Computed values

According to PET-MAD-S 1.6 (machine-learned potential), Pb4SSe2Te (P4/mmm) (-1% biaxial strain in the (001) plane) (remark: without LO-TO splitting) has a maximum zone-center phonon frequency (no LO-TO splitting) of 180 cm-1.

According to r²SCAN, SrTa2O6 (P4/mmm) (remark: without LO-TO splitting) has a maximum zone-center phonon frequency (no LO-TO splitting) of 906 cm-1.

At the HSE level, B2 InPd (under uniaxial strain of +0.75% in the [111] direction) (remark: without LO-TO splitting) shows a maximum zone-center phonon frequency (no LO-TO splitting) of 140 cm-1.

At the PET-OMat-S (machine-learned potential) level, AlGa3As3N (Pmm2) (remark: without LO-TO splitting) shows a maximum zone-center phonon frequency (no LO-TO splitting) of 475 cm-1.

At the HSE level, Co2NbMg (P4/mmm) (at the lattice parameters of MgNbPt2) (remark: without LO-TO splitting) shows a maximum zone-center phonon frequency (no LO-TO splitting) of 232 cm-1.

At the r²SCAN level, Al5P2As3 (I-4m2) (remark: without LO-TO splitting) shows a maximum zone-center phonon frequency (no LO-TO splitting) of 451 cm-1.

At the r²SCAN level, ZrO2 (P42/nmc) (+4.5% shear strain between [100] and [001]) (remark: without LO-TO splitting) shows a maximum zone-center phonon frequency (no LO-TO splitting) of 650 cm-1. Experiment gives unstrained ZrO2 (tetragonal, P42/nmc) a highest zone-centre phonon of 648 cm⁻¹ (powder, Raman spectroscopy).

According to r²SCAN, In4RhCu (I422) (remark: without LO-TO splitting) has a maximum zone-center phonon frequency (no LO-TO splitting) of 207 cm-1.